Calculated properties

[PBE] rock-salt MnTe (remark: not the ground state): elastic Debye temperature = 243.7 K; vs experiment: MnTe (hexagonal, P63/mmc): Debye temperature = 160 K
[PBEsol+D3(BJ)] InGaN2 in P3m1 (remark: without LO-TO splitting): highest zone-center phonon frequency = 668 cm-1
[PBEsol] GaP in R-3m, under biaxial strain of +2.4% in the (0001) plane: strain normal to the (0001) plane = -0.730 %
[PBEsol] Ga2InAs3 in P3m1: volume = 25 Å³/atom
[rSCAN] ZrSi2 in Fddd, +3% biaxial strain in the (001) plane: density of states within about 0.2 eV of the Fermi level = 0.323 states/eV per atom
[r²SCAN] ZrGe2O6 in C222: volume = 19 Å³/atom
[LDA] NiAg2Cu4 in I4mm, -4.5% biaxial strain in the (001) plane: calculated band gap = 0.0 eV
[PBEsol] PbCsCl3 in Pnma: volume = 32 Å³/atom; vs experiment: PbCsCl3 (Pm-3m): volume = 35.22 Å³/atom (diffraction)
[MACE-MPA-0 (machine-learned potential)] ordered Hf0.25Ti0.75Ge0.5Si1.5 in P2, under biaxial strain of +1.5% in the (001) plane: volume = 15 Å³/atom
[r²SCAN] ordered Ga0.5Al0.5N in P3m1, under biaxial strain of +1.5% in the (0001) plane: mean electron effective mass = 0.24 m_e
[SevenNet-0 (machine-learned potential)] LiAsCr4O8 in Imm2 (remark: doubtful): bulk modulus = 135 GPa
[GW (G0W0@PBE)] SnSiO4 in Cmmm, +1.2% biaxial strain in the (010) plane: calculated band gap = 3.8 eV
[r²SCAN+D3(BJ)] PtSnS4 in P3m1: mean electron effective mass = 0.53 m_e
[r²SCAN] Pt5Ni3Ge2Si6 in Pm, +1.5% uniaxial strain along [100]: density of states within about 0.4 eV of the Fermi level = 0.287 states/eV per atom
[MACE-MPA-0 (machine-learned potential)] Al2GaScO6 in P-3m1 (remark: without LO-TO splitting): highest zone-center phonon frequency = 719 cm-1
[PBE] ordered Mg0.5Cd0.25Zn0.25O in Amm2: calculated band gap = 1.5 eV